Simulation summary

VSi3C4 (P3m1), N substituting for C (site 3 of 4), 1 in 16 / SevenNet-0 (machine-learned potential) / substitution energy: -1.54 eV
NaZn13 (Fm-3c), neutral Zn vacancy (12-fold site), 28-atom cell / PBEsol / density of states within about 0.4 eV of the Fermi level: 0.236 states/eV per atom
BaTeS2 (P-421m), (100) surface, 3.6 Å film / r2SCAN / mean distance to the nearest neighbour: 2.624 Å / distance between the film's outermost nuclei: 2.207 Å / shortest distance between two atoms: 2.465 Å
strontium zirconium oxide SrZrO3 (Pnma, #62) / SevenNet-l3i5 (machine-learned potential) / volume: 14.3 Å³ per atom [experiment: volume = 13.79 Å³/atom (diffraction)]
Cs2SiCl5F (I4mm, #107) / PBEsol / energy of mixing from Cs2SiF6 and Cs2SiCl6 in the Fm-3m structure: 3.504 meV/atom
BiSbSe2Te (R-3m, #166) / SevenNet-l3i5+D3(BJ) (machine-learned potential) / elastic constant C44: 21.92 GPa / Poisson's ratio (Hill average): 0.290
Pt (Fm-3m, #225), neutral Pt vacancy, 27-atom supercell, referenced to the pure elements / PBEsol / formation energy: 0.91 eV [experiment: Pt (Fm-3m): vacancy formation energy = 34.3 kcal/mol, or 1.49 eV]
2H-MoTe2 (P6_3/mmc, #194), neutral Mo monovacancy, Mo-rich environment, 24 atoms per supercell / PBE (remark: doubtful: it includes the strain energy of another functional's geometry) / formation energy: 2.88 eV
magnesium tantalum niobium oxide MgTaNbO6 (P-42_1m, #113) / HSE06 / calculated band gap: 3.87 eV
ZrPtSi2 (Pmc21), neutral Pt-on-Zr antisite, 32-atom cell / r2SCAN / density of states within about 0.4 eV of the Fermi level: 0.409 states/eV per atom
Y-Ni-Al compound Y2Ni2Al (Immm, #71), (100) slab, 6.2-Å-thick slab / PBEsol / density of states within about 0.2 eV of the Fermi level: 0.847 states/eV per atom
Fe, (111) film, about 8 Å thick / PBEsol (remark: doubtful) / lattice constant a: 2.407 Å / mean distance to the nearest neighbour: 2.333 Å / height between the outermost atoms: 5.772 Å
TiGeSi(001) surface (C2/c, #15), 10.9-Å-thick slab / PBE / density of states within about 0.2 eV of the Fermi level: 0.688 states/eV per atom
hafnium tantalum niobium nitride Hf3TaNb2N6 (P3m1, #156) / LDA / density of states within about 0.4 eV of the Fermi level: 0.298 states/eV per atom
AlGa5As4Sb2 (P1, #1), neutral As monovacancy (site 2 of 4), 24-atom supercell, referenced to the pure elements / rSCAN (remark: doubtful: it includes the strain energy of another functional's geometry) / formation energy: 2.88 eV
Ca-Mg compound CaMg2 (P6_3/mmc, #194) / PBEsol / density of states within about 0.4 eV of the Fermi level: 0.665 states/eV per atom
SnSi5C6 (P3m1, #156), neutral Si monovacancy (site 3 of 5), 48-atom supercell, referenced to the pure elements / PBEsol / formation energy: 6.92 eV
Li4Zn4As3P (P-43m) / LAK / mean electron effective mass: 0.31 electron masses
niobium boride Nb3B4 (Immm, #71), biaxially strained by -2% in the (001) plane / BLYP / density of states within about 0.4 eV of the Fermi level: 0.298 states/eV per atom
mercury zinc selenide HgZnSe2 (P3m1, #156), (11-20) slab, 8.3-Å-thick slab / r2SCAN / surface energy: 0.19 J/m²
Cd3ZnGe2Si2O12 (P1, #1) / MACE-MPA-0 (machine-learned potential) / transverse speed of sound in a polycrystal: 3.936 km/s / elastic Debye temperature: 607.7 K
Fe-Ni-Al compound Fe2Ni3Al5 (C2/m, #12), (010) slab, 7.9-Å-thick slab / PET-OMat-S (machine-learned potential) / surface energy: 1.85 J/m²
WGeSi (P4/mmm), Sn substituting for Ge, 1 in 8 / PBE (remark: doubtful: it includes the strain energy of another functional's geometry) / substitution energy: 1.25 eV
zirconium tin sulfide ZrSn2S6, P replacing S (next to 1 Sn and 2 Zr) in a sheet, P doping level: 8.33% / r2SCAN / ionization potential: 6.44 eV
A15 Cr3Si / optB86b-vdW / density of states within about 0.4 eV of the Fermi level: 0.685 states/eV per atom
K2MgMnF6 (C2/m), (110) surface, 9.3 Å film / LDA / ionization potential: 4.03 eV
Th-Rh-Ga compound ThRhGa (P31m, #157), neutral antisite Th on the Rh sublattice (next to 3 Ga and 6 Th), supercell of 27 atoms / PBEsol / density of states within about 0.4 eV of the Fermi level: 0.683 states/eV per atom
AlIn3Ga4Sb8 (Cm) / MACE-MPA-0 (machine-learned potential) / bulk modulus: 45 GPa
Ba-Zn-Ga compound BaZn2Ga2 (P4/nmm, #129), (100) slab, 9.0-Å-thick slab / PBE / mean distance to the nearest neighbour: 2.796 Å / distance between the film's outermost nuclei: 6.971 Å / shortest distance between two atoms: 2.587 Å
wurtzite AlP(11-20) surface (P6_3mc, #186), 9.7-Å-thick slab / HSE06@PBE / electron affinity: 3.56 eV
SnSi2CGe2 (Imm2), (100) surface, 5.8 Å film / PBEsol / density of states within about 0.2 eV of the Fermi level: 0.311 states/eV per atom
CsCl-type NiBe / r2SCAN / lattice constant a: 2.588 Å / density: 6.483 g/cm³ / mean distance to the nearest neighbour: 2.242 Å / shortest distance between two atoms: 2.242 Å [experiment: a = 2.6 Å (CsCl type), density = 6.252 g/cm³ (X-ray density)]